DFT results

Q: What does HSE06@PBE give for ordered Ga₀.₅Al₀.₅Sb (P-4m2)?
A: The calculated energy band gap is 0.88 eV.

Q: What does DFT-PBEsol give for ordered HgS₀.₅Te₀.₅ (P-4m2) (+0.5% (001) biaxial strain)?
A: The calculated energy band gap is 0.00 eV.

Q: What does DFT (LDA) give for Sb2WO6 (Aea2) (+4.5% biaxial strain in the (010) plane, other dimensions held)?
A: The calculated energy band gap is 1.79 eV.
In experiments on Sb2WO6 (P-1), the band gap is 2.42 eV (nanostructure, UV-vis absorption edge of a suspension).

Task: estimate the TPSS result for NaCl-type LiBr (at 10 GPa).
Answer: calculated energy band gap 5.87 eV
As measured, LiBr (NaCl structure, Fm-3m) at ambient pressure has a band gap of 7.95 eV.

Task: estimate the PBE+D3(BJ) result for Ag1 Cu2 Ge1 (Pm) (at the lattice parameters of AgCu₂Sn).
Answer: calculated energy band gap 0.00 eV

Q: What does rev-vdW-DF2 give for Mo1 N1 (I4/mmm)?
A: The calculated energy band gap is 0.00 eV.
As measured, Mo1 N1 (phase not stated) has a band gap of 0 eV (a metal, no gap).

Task: estimate the DFT (LDA) result for ZrPCl (P3m1) (+1.6% biaxial strain in the (0001) plane).
Answer: calculated energy band gap 1.69 eV

Q: What does DFT-r2SCAN give for Co2 La3 (R-3)?
A: The calculated energy band gap is 0.00 eV.

Task: estimate the GW (G₀W₀@PBE) result for WMoS2Se2 (P-6m2) (-0.5% biaxial strain in the (0001) plane).
Answer: calculated energy band gap 1.24 eV
Experimentally, WMoS2Se2 (alloy, P63/mmc) has an optical gap of 1.74 eV (nanostructure, UV-Vis absorbance).

Q: What does LAK give for Ba2 O6 Ta1 Y1 (Fm-3m)?
A: The calculated energy band gap is 4.12 eV.
As measured, it has a band gap of 4.6 eV (powder, diffuse reflectance).

Task: estimate the r2SCAN+rVV10 result for a sheet of ReSSe (on the lattice of WSSe).
Answer: calculated energy band gap 0.00 eV

Task: estimate the DFT-r2SCAN result for ordered SnS₀.₅Se₁.₅ (P-3m1) (P-3m1 ordering, 25% unlike pairs).
Answer: calculated energy band gap 0.75 eV

Task: estimate the PBE+D3 result for Ga3 In1 Se3 Te1 (P3m1) ((0001) plane strained biaxially by +1.5%, remaining dimensions unchanged).
Answer: calculated energy band gap 0.18 eV

Task: estimate the DFT-HSE06 result for ordered PbSe₀.₅Te₀.₅ (P4/mmm) (at 1.5 GPa).
Answer: calculated energy band gap 0.44 eV
Measurements on PbSe0.5Te0.5 (alloy, Fm-3m) at ambient pressure find a band gap of 0.3 eV (300 K, optical gap).

Q: What does PBE0 give for Ge1 N2 Zn1 (P3m1)?
A: The calculated energy band gap is 1.05 eV.
Experimentally, Ge1 N2 Zn1 (orthorhombic, Pna21) has a band gap of 3.3 eV.

Q: What does B3PW91 give for Ge3 Se1 Sn1 Te3 (Cm)?
A: The calculated energy band gap is 1.04 eV.

Q: What does DFT-PBE give for Fe1 Ni1 P1 (P-62m)?
A: The calculated energy band gap is 0.00 eV.

Q: What does HSEsol give for ordered VS₁.₅Te₀.₅ (P3m1) (at the lattice parameters of Mo₂S₃Te)?
A: The calculated energy band gap is 0.00 eV.

Task: estimate the PBE+U result for otavite (CdCO3) (R-3c).
Answer: calculated energy band gap 2.73 eV

Q: What does HSE06@PBE give for 10H-ZnS (+1.6% (10-10) biaxial strain)?
A: The calculated energy band gap is 3.22 eV.
In experiments on unstrained ZnS (phase not stated), the band gap is 3.68 eV (300 K).

Task: estimate the HSEsol result for ordered HgS₀.₅Se₀.₅ (P3m1) (ε_[0001] = +0.5%, uniaxial).
Answer: calculated energy band gap 0.00 eV

Task: estimate the PBE0 result for O4 Sb1 Ta1 (Cmmm).
Answer: calculated energy band gap 2.46 eV
Experiment gives O4 Sb1 Ta1 (Pna21) a band gap of 3.7 eV (powder, diffuse reflectance).

Task: estimate the DFT-PBE result for Cu1 Sn2 (Amm2) (at 1.5 GPa).
Answer: calculated energy band gap 0.00 eV

Task: estimate the SCAN result for La1 Li6 Sb4 Y1 (P2/m).
Answer: calculated energy band gap 0.18 eV